DFT results

w-boron nitride was studied in DFT (PBEsol), where its computed min. direct gap equals 8.149 eV. In the lab, BN (hexagonal (layered), P63/mmc) shows a smallest direct gap of 6.42 eV (film, 300 K, photocurrent excitation spectroscopy).
Cd2HgS3 (No. 156) was studied in PBEsol0, where its computed min. direct gap equals 1.881 eV.
Al2LaLuO6 (No. 155) (under biaxial strain of +1% in the (0001) plane) was studied in PBE0@PBE (remark: doubtful), where its computed min. direct gap equals 7.586 eV.
Within DFT (PBE), MgO2Zn (No. 8) (+4.5% axial strain along [010] at fixed cross-section) is found to have a computed min. direct gap of 1.644 eV. When MgO2Zn (alloy, P63mc) is measured, the band gap is 4.5 eV (film).
AlAsGa2P2 (No. 44) was studied in HSE06@PBE, where its computed min. direct gap equals 2.209 eV.
tin carbide (SnC) (No. 160) was studied in HSE06 hybrid DFT, where its computed min. direct gap equals 1.492 eV.
Within HSE06@PBE, monoclinic zirconium molybdate (No. 15) (under biaxial strain of -1.5% in the (010) plane) is found to have a computed min. direct gap of 4.790 eV.
Al2Ga5InS8 (No. 156) (in the InGa5Al2Se8 lattice) was studied in DFT-LDA, where its computed min. direct gap equals 0.593 eV.
Within PBE+D3(BJ), MoSSe (No. 187) (under biaxial strain of -0.75% in the (0001) plane) is found to have a computed min. direct gap of 0.952 eV.
Mo2O12TeW (No. 75) (-2.25% biaxial strain in (100), no Poisson relaxation) was studied in DFT (PBEsol), where its computed min. direct gap equals 0.843 eV.
Within GLLB-SC, GeS4Si (No. 82) is found to have a computed min. direct gap of 4.243 eV.
silicon dioxide (SiO2) (No. 180) (under biaxial strain of +1.5% in the (10-10) plane) was studied in HSE06@PBE, where its computed min. direct gap equals 7.443 eV. Experimentally, unstrained SiO2 (P42/mnm) has an optical gap of 8.75 eV (single crystal, 290 K, optical absorption threshold).
Al2In5N7 (No. 5) (+1.6% biaxial strain in (001), no Poisson relaxation) was studied in DFT (PBEsol), where its computed min. direct gap equals 0.395 eV.
Within HSE06@PBE, bismuth selenobromide (BiSeBr) (No. 62) (uniaxial [100] strain of -1.6%) is found to have a computed min. direct gap of 2.335 eV. As measured, BiSeBr (Pnma) has a smallest direct gap of 1.54 eV (film, room-temperature photoluminescence peak).
LaNaO6Sn2 (No. 123) (at 9 GPa) was studied in PW91, where its computed min. direct gap equals 2.594 eV.
Na2LiScF6 (Fm-3m) was studied in r2SCANh, where its computed min. direct gap equals 8.132 eV.
MoSe3TeW (No. 156) (uniaxial [1-100] strain of -4.5%) was studied in GW (G0W0@LDA) (remark: doubtful), where its computed min. direct gap equals 1.460 eV.
Within DFT (PBE), ClILiNa (No. 123) is found to have a computed min. direct gap of 4.473 eV.
Within HSE06@PBE, LuGa2AlS6 (R3) is found to have a computed min. direct gap of 2.169 eV.
Within PBEsol0, ClNZn2 (No. 156) (under biaxial strain of -1% in the (0001) plane) is found to have a computed min. direct gap of 1.599 eV. As measured, unstrained ClNZn2 (Pna21) has a band gap of 3.21 eV.
Within r2SCAN meta-GGA, cubic perovskite Cl3KPb is found to have a computed min. direct gap of 2.464 eV.
Within HSE06@PBE, antimony sulfide iodide (SbSI) (No. 11) is found to have a computed min. direct gap of 2.103 eV. In the lab, SbSI (phase not stated) shows a smallest direct gap of 2.03 eV (thermoabsorption).
Within PBE0@PBE, GeSi (No. 194) (uniaxial [11-20] strain of +2.4%) is found to have a computed min. direct gap of 1.630 eV.
Cu2K3O2Rb3 (No. 115) (in the Rb3K3Au2O2 lattice) was studied in DFT (PBE), where its computed min. direct gap equals 0.222 eV.